Simulation summary

formula & space group & system & method & remark & result & measured \\
\hline
CdZnSeTe & Pmm2, orthorhombic & +3% biaxial strain in the (001) plane & r2SCAN & - & calculated electronic band gap 1.05 eV & - \\
NaMg$_2$AlS$_4$ & I$\bar{4}$2m, tetragonal & -2.4% biaxial strain in the (100) plane & HSE06 & - & calculated electronic band gap 4.52 eV & - \\
MgHfBi & P4/nmm, tetragonal & - & r2SCAN & without LO-TO splitting & maximum zone-center phonon frequency (no LO-TO splitting) 228 cm^-1 & - \\
HfZrLiAg & P4mm, tetragonal & - & r²SCAN+SOC & - & calculated electronic band gap 0.00 eV & - \\
KMgCdInSe$_2$S$_2$ & C2, monoclinic & - & PBEsol & - & highest Γ-point phonon frequency of the simulation cell 320.5 cm^-1; energy relative to the composition-weighted average of KCd$_2$InSe$_2$S$_2$ and KMg$_2$InSe$_2$S$_2$ in their Fmm2 forms 1.877 meV atom⁻¹ & - \\
Sn$_2$Cd$_3$STe$_4$ & R3m, rhombohedral & - & rMS-RPBEl & - & cell volume per atom 36.3 A^3/atom & - \\
AlSb (aluminum antimonide) & P4$_2$/mnm, tetragonal & - & r2SCAN & without LO-TO splitting & maximum zone-center phonon frequency (no LO-TO splitting) 333 cm^-1 & AlSb (F-43m): highest zone-centre phonon 319 cm⁻¹ (infrared reststrahlen reflectivity) \\
K$_2$NaZnF$_6$ & Fm$\bar{3}$m, cubic & - & WC & - & cell volume per atom 14.4 A^3/atom & - \\
Y2Sc & Cmcm & on the lattice of La2Sc & PBEsol & - & electron-phonon interaction constant lambda 0.666; conduction-electron mean free path at 300 K 1.579 nm & - \\
BaInCu$_2$ & R3m, rhombohedral & - & WC & - & cell volume per atom 24.1 A^3/atom & - \\
MgCd2WO6 & R3 & - & LMBJ & - & orientationally averaged effective hole mass (harmonic average) 2.677 mₑ & - \\
HgZnTe$_2$ & I$\bar{4}$2d, tetragonal & at 4.5 GPa & LDA & - & lowest zone-center optical phonon frequency (negative if imaginary) 19.59 cm^-1 & - \\